Within r2SCAN, strontium disilicide (P-3m1) is found to have a volume of 23.5 Å³/atom. Experimentally, SrSi2 (P4332) has a volume of 23.04 Å³/atom (diffraction).
CoRuMgGe(110) (F-43m) (slab thickness = 10.4 Å) was studied in r2SCAN+rVV10, where its computed band gap equals 0.00 eV.
The (11-20) surface of Au3Zn (P-6m2) (7.3 Å film) was studied in r2SCAN, where its work function equals 4.68 eV.
The (001) surface of LaSeO3F (P21/m) (13.4 Å film) was studied in r2SCAN+D3(BJ)-ATM, where its ionization energy equals 5.60 eV.
Within HSE06, Y substituting for Lu in Lu2MoO6 (I-42m) (1 in 8) is found to have a computed widest gap near the Fermi level of 5.051 eV and a computed gap between filled and empty levels of 5.051 eV.
Within PBEsol, the (001) surface of perovskite SrIrO3 (Pnma) (8.3 Å film) is found to have a density of states within about 0.2 eV of the Fermi level of 0.805 states/eV per atom.
A neutral Ta vacancy (next to 6 Se) in TaWSSe3 (P3m1) (36-atom cell) was studied in r2SCAN, where its density of states within about 0.4 eV of the Fermi level equals 0.306 states/eV per atom.
Within PBEsol, a neutral Pd vacancy in In2PdPtBa (P4/nmm) (periodic cell with 30 atoms) is found to have a density of states within about 0.4 eV of the Fermi level of 0.566 states/eV per atom.
Within PBEsol, Pd2Sc2Ca(100) (P4/mbm) (slab thickness = 3.9 Å) is found to have a density of states within about 0.2 eV of the Fermi level of 1.120 states/eV per atom.
A sheet of Sn3Ge2S2Se8 (Cm) (2 ML) was studied in r2SCAN+D3(BJ) (remark: doubtful), where its ionization energy equals 6.20 eV.
Ni3CoSc4(110) (P4/mmm) (slab thickness = 11.0 Å) was studied in BEEF-vdW (remark: doubtful), where its density of states within about 0.2 eV of the Fermi level equals 0.731 states/eV per atom.
Within LDA+SOC, L21 InCu2Ce is found to have a net magnetic moment of 0.01 μB/atom.
PdPb3O4 (I4/mmm) was studied in LDA, where its reflectance at 589 nm equals 42.33 %, its refractive index at 589 nm equals 3.918, its extinction coefficient at 589 nm equals 1.729, its refractive index at 193 nm equals 1.206 and its extinction coefficient at 193 nm equals 2.037.
Rh5Ru7 (P-6m2) was studied in r2SCAN, where its formation energy equals 0.01 eV/atom.
Te replacing Sb in BaKSb (F-43m) (substitution level 1/8) was studied in SCAN+rVV10 (remark: doubtful: the moment doesn't fit the electron count, so bands are partly filled on this k-mesh), where its net spin moment of the cell equals 0.720 μB and its largest spin moment on one atom equals 0.007 μB.
A neutral Th vacancy in CuThKS3 (Cmcm) (36-atom cell, chemical potentials of the pure elements) was studied in HSE06 (remark: doubtful: it includes the strain energy of another functional's geometry), where its formation energy equals 10.99 eV.
Within r2SCAN, Ru replacing Pt (next to 6 Te) in mitrofanovite Pt3Te4 (R-3m) (substitution level 1/12) is found to have a density of states within about 0.4 eV of the Fermi level of 0.456 states/eV per atom.
A neutral In-on-Sc antisite in ScHf4In5 (P4/mmm) (40-atom cell, from the pure elements) was studied in r2SCAN, where its formation energy equals 0.82 eV.
Within PBEsol, a neutral Au vacancy in Mg2Au2Ag (P4/mbm) (30-atom cell, from the pure elements) is found to have a formation energy of 0.82 eV.
Within r2SCAN, CeCoSb2 (P4/nmm) (remark: doubtful) is found to have a density of states within about 0.2 eV of the Fermi level of 0.866 states/eV per atom, a spin polarisation near the Fermi level of -49.31 % and a largest spin moment on one atom of 1.350 μB.
Ga5Co4Ca2Ge (P1) (well-separated dopants) was studied in HSE06 (remark: doubtful: it includes the strain energy of another functional's geometry), where its interaction energy of the pair (negative for attraction) equals -0.099 eV.
Within r2SCAN+D3(BJ), perovskite bismuth indate(010) (Pna2_1) (slab thickness = 5.6 Å) is found to have a computed band gap of 3.01 eV.
HgRbF2Br(010) (P2_1/m) (slab thickness = 7.3 Å) was studied in r2SCAN+D3(BJ)-ATM, where its surface energy equals 0.24 J/m2.
Within HSEsol, RuCaSr2O6 (Fm-3m) (remark: not the ground state) is found to have a net magnetic moment of 0.20 μB/atom.
Within r2SCAN+SOC, a neutral S vacancy (next to 2 Nb and 1 Re) in NbReS2Te2 (Imm2) (36-atom cell, from the pure elements) (remark: doubtful: it includes the strain energy of another functional's geometry) is found to have a formation energy of 3.61 eV.
A sheet of Hf2PSe2 (R-3m) (1 ML) was studied in optB86b-vdW (remark: doubtful), where its work function equals 5.24 eV.
ZrMgN2 (Pnma) was studied in HISS, where its computed band gap equals 3.03 eV.
Sn2RhLa (P2_1/m) was studied in r2SCAN, where its volume equals 23.8 Å³/atom.
Within HSE06, In replacing Cd (site 4 of 4) in ZnCd4S4Se (Imm2) (substitution level 1/12) is found to have a computed widest gap near the Fermi level of 1.603 eV and a computed gap between filled and empty levels of 0.000 eV.
Ge replacing C (4-fold site) in Al2Zr2Si2C5 (R-3m) (substitution level 1/15) was studied in r2SCAN+D3(BJ), where its density of states within about 0.4 eV of the Fermi level equals 0.170 states/eV per atom.
Within HSE06, a neutral Se-on-S antisite (site 2 of 3) in Cd6S5Se (C222) (24-atom cell, chemical potentials of the pure elements) (remark: doubtful: it includes the strain energy of another functional's geometry) is found to have a formation energy of 0.03 eV.
ZrHfC (P3m1) was studied in r2SCAN, where its formation energy equals -0.75 eV/atom.